## HfTi₂N₃ (space group I4/mmm, no. 139), -1.2% biaxial strain in the (100) plane
PBEsol results
density of states within about 0.2 eV of the Fermi level: 0.357 states/eV per atom
energy relative to the unstrained cell: 5.360 meV/atom
mean in-plane stress, positive in tension: -6.996 GPa

## PdFe (space group Pm3̄m, no. 221)
PBE results
remark: not the ground state
density of states within about 0.2 eV of the Fermi level: 1.454 states/eV per atom
mean Fermi velocity: 2.812 10⁵ m/s
spin polarisation near the Fermi level: -82.32 %
largest spin moment on one atom: 3.051 μB
experimental value: PdFe (P4/mmm): ordered moment = 3.01 μB (for Fe, extrapolated from room temperature to 0 K, by neutron diffraction)

## Sr₂CuO₂Br₂ (space group I4/mmm, no. 139), +2.4% biaxial strain in the (100) plane
PBE+D3(BJ) results
density of states within about 0.2 eV of the Fermi level: 0.135 states/eV per atom
energy relative to the unstrained cell: 4.783 meV/atom
mean in-plane stress, positive in tension: 1.740 GPa

## Sn₂GePb₅ (space group Pmm2, no. 25), +3% biaxial strain in the (001) plane
r2SCAN results
density of states within about 0.2 eV of the Fermi level: 0.196 states/eV per atom

## Hf3VSe8, sheet
PBE results
remark: doubtful: the average over energy may be far from the value at the Fermi level itself, and can even change the other way
density of states within about 0.2 eV of the Fermi level: 0.476 states/eV per atom

## HfPtSSe₃ (space group P3m1, no. 156)
PBEsol+D3(BJ)-ATM results
density of states within about 0.2 eV of the Fermi level: 0.168 states/eV per atom

## Zr₃O (space group R3̄c, no. 167), +0.5% uniaxial strain along [0001]
PBE results
remark: doubtful
density of states within about 0.2 eV of the Fermi level: 0.443 states/eV per atom

## CsCl-type TaMo, +1% biaxial strain in the (111) plane
vdW-DF-cx results
density of states within about 0.2 eV of the Fermi level: 0.592 states/eV per atom
mean Fermi velocity: 7.971 10⁵ m/s
energy relative to the unstrained cell: 3.476 meV/atom
mean in-plane stress, positive in tension: 3.171 GPa

## WMoO2S2 (space group P-6m2), at 6 GPa
LDA results
density of states within about 0.2 eV of the Fermi level: 0.127 states/eV per atom

## GeSi₇ (space group R3, no. 146), +1.6% biaxial strain in the (0001) plane
optB88-vdW results
remark: doubtful
density of states within about 0.2 eV of the Fermi level: 0.093 states/eV per atom

## MoSi₃C₄ (space group P3m1, no. 156)
GFN1-xTB (tight binding) results
density of states within about 0.2 eV of the Fermi level: 0.322 states/eV per atom

## AuSbSSe (space group Amm2, no. 38), at 0.5 GPa
PBEsol results
density of states within about 0.2 eV of the Fermi level: 0.240 states/eV per atom
mean Fermi velocity: 8.128 10⁵ m/s

## Hf4CrN5 (space group I4/m), -3% biaxial strain in the (001) plane, other dimensions held
MS2 results
remark: doubtful: the cells may be in different spin or electronic states, so their differences needn't come from the stated change
density of states within about 0.2 eV of the Fermi level: 0.345 states/eV per atom
spin polarisation near the Fermi level: 8.61 %
largest spin moment on one atom: 2.258 μB

## B2 CoFe (space group Pm3̄m, no. 221), +2% uniaxial strain along [111]
r2SCAN results
density of states within about 0.2 eV of the Fermi level: 0.372 states/eV per atom
mean Fermi velocity: 6.136 10⁵ m/s
spin polarisation near the Fermi level: -31.74 %
largest spin moment on one atom: 3.005 μB
experimental value: unstrained CoFe (Pm-3m): ordered moment = 2.9 μB (for Fe, ordered alloy, neutron diffraction and magnetometer)

## TaWSi₄ (space group Cmmm, no. 65)
RPBE results
density of states within about 0.2 eV of the Fermi level: 0.227 states/eV per atom

## CrNb₂CN₂ (space group Immm, no. 71)
AM05 results
density of states within about 0.2 eV of the Fermi level: 0.489 states/eV per atom
spin polarisation near the Fermi level: 6.15 %
largest spin moment on one atom: 1.978 μB

## InBN₂ (space group P6̄m2, no. 187), on the lattice of GaBN2
LDA results
density of states within about 0.2 eV of the Fermi level: 0.156 states/eV per atom
mean Fermi velocity: 3.779 10⁵ m/s

## TiHfGe₂Si₂ (space group C2, no. 5)
PBEsol results
density of states within about 0.2 eV of the Fermi level: 0.344 states/eV per atom

## MoP (space group P6₃/mmc, no. 194), started as NiAs type
TPSS results
density of states within about 0.2 eV of the Fermi level: 0.425 states/eV per atom
mean Fermi velocity: 5.944 10⁵ m/s

## BaTiTe₃ (space group P6₃/mmc, no. 194), +2% biaxial strain in the (0001) plane
rSCAN results
density of states within about 0.2 eV of the Fermi level: 0.382 states/eV per atom

## Na₂NCl (space group P6̄m2, no. 187)
PBE results
density of states within about 0.2 eV of the Fermi level: 0.277 states/eV per atom

## TiNbN₂ (space group P4/mmm, no. 123)
optB86b-vdW results
density of states within about 0.2 eV of the Fermi level: 0.472 states/eV per atom
mean Fermi velocity: 7.719 10⁵ m/s

## Hf₂Nb₂CrC₅ (space group R3m, no. 160)
PBE results
density of states within about 0.2 eV of the Fermi level: 0.407 states/eV per atom
spin polarisation near the Fermi level: 22.97 %
largest spin moment on one atom: 1.752 μB

## TiCoPtAl (space group Pmmm, no. 47), -2.4% biaxial strain in the (001) plane
PBE results
density of states within about 0.2 eV of the Fermi level: 0.776 states/eV per atom
mean Fermi velocity: 3.109 10⁵ m/s
spin polarisation near the Fermi level: 19.64 %
largest spin moment on one atom: 0.826 μB
energy relative to the unstrained cell: 16.56 meV/atom
mean in-plane stress, positive in tension: -7.554 GPa

## AgNiCu₂ (space group P4mm, no. 99)
PBE results
remark: doubtful
density of states within about 0.2 eV of the Fermi level: 0.519 states/eV per atom

## CaBe2Ge2-type ThNi₂P₂, +0.75% biaxial strain in the (100) plane
LDA results
density of states within about 0.2 eV of the Fermi level: 0.458 states/eV per atom

## Pb₇Si (space group P3m1, no. 156)
r2SCAN results
density of states within about 0.2 eV of the Fermi level: 0.306 states/eV per atom

## LiInO₂ (space group P4/mmm, no. 123)
PBEsol+D3 results
remark: doubtful
density of states within about 0.2 eV of the Fermi level: 0.069 states/eV per atom

## ScTiCu2 (space group P4/mmm)
LDA results
density of states within about 0.2 eV of the Fermi level: 1.194 states/eV per atom
mean Fermi velocity: 2.257 10⁵ m/s
spin polarisation near the Fermi level: 15.56 %
largest spin moment on one atom: 0.364 μB

## hexagonal NiSe (space group P63/mmc), +2% biaxial strain in the (0001) plane, other dimensions held
PBE+rVV10L results
density of states within about 0.2 eV of the Fermi level: 0.683 states/eV per atom

## TiNbGe₄ (space group F222, no. 22), -4.5% biaxial strain in the (001) plane
r2SCAN results
density of states within about 0.2 eV of the Fermi level: 0.319 states/eV per atom

## Sr₂TiNbO₆ (space group P4/mmm, no. 123), +1.5% uniaxial strain along [100]
PW91 results
density of states within about 0.2 eV of the Fermi level: 0.204 states/eV per atom